DFT results

HSE06 run on paramontroseite VO2, (010) in-plane biaxial strain of -2.4% finished: volume = 10 Å3/atom [measured: unstrained VO2 (Pnma): volume = 11.21 Å³/atom (diffraction)]
rVV10 run on monoclinic GaTe finished: volume = 31 Å3/atom [measured: volume = 29.94 Å³/atom (diffraction)]
PET-OMat-S (machine-learned potential) run on Ta3In [P4/mmm, #123] finished: volume = 19 Å3/atom
PET-OMat-S+D3(BJ) (machine-learned potential) run on Li3BrCl2 [Imm2, #44] finished: volume = 21 Å3/atom
LDA run on HfTi2N [Cmmm] finished: volume = 14 Å3/atom
r2SCAN run on Ca3Zn2Ga [P4/mmm, #123], (100) in-plane biaxial strain of -0.5% finished: volume = 24 Å3/atom
PBEsol run on InGa2AlSb4 [C2/m] finished: volume = 24 Å3/atom
HSE03 run on Zr8Co2FeNi [P422, #89] finished: volume = 18 Å3/atom
SevenNet-0 (machine-learned potential) run on YIn2AlN4 [Cmmm] finished: volume = 12 Å3/atom
mBEEF run on CsH2I [Pmmn, #59], (001) in-plane biaxial strain of +1.6% finished: volume = 34 Å3/atom
PET-OMat-S (machine-learned potential) run on SrNiRuSiGe [C222_1, #20] finished: volume = 18 Å3/atom
PBEsol run on InGa6As5Sb2 [Imm2, #44], at 1.5 gigapascals finished: volume = 24 Å3/atom
SOGGA run on Mo2Si3C5 [R3m, #160], (0001) in-plane biaxial strain of +1% finished: volume = 11 Å3/atom
PET-OMat-S (machine-learned potential) run on CoCN2 [P6_3/mmc, #194] finished: volume = 9 Å3/atom
MACE-MPA-0 (machine-learned potential) run on Sn5GeS2Se2Te2 [Cm, #8] finished: volume = 28 Å3/atom
SevenNet-0 (machine-learned potential) run on In2Ga2As3Sb [P3m1, #156], at 0.5 gigapascals finished: volume = 28 Å3/atom
BEEF-vdW run on LiIrTe2 [P-3m1, #164] finished: volume = 22 Å3/atom
HSE06 run on Fr2CuAgTiSe4 [C222, #21] finished: volume = 31 Å3/atom
r2SCAN+D3(BJ)+SOC run on Ag3Ge [Pm-3m, #221] finished: volume = 17 Å3/atom
PBEsol run on Cs2HfBr5I [I4mm], +1% uniaxial strain along [110] finished: volume = 37 Å3/atom
HSE06 run on Zr2Co2Sn [Cmmm, #65] (remark: doubtful: it relaxed to a cell whose proportions differ from the given one's by over 8%) finished: volume = 17 Å3/atom
optB88-vdW run on LiNaAg2I4 [I-42m, #121] finished: volume = 37 Å3/atom
r2SCAN run on Cs3TaS2Se2 [Fmm2, #42], (001) in-plane biaxial strain of +1% finished: volume = 40 Å3/atom
HSE12 run on Ru2CoAl3 [P4/mmm, #123] finished: volume = 12 Å3/atom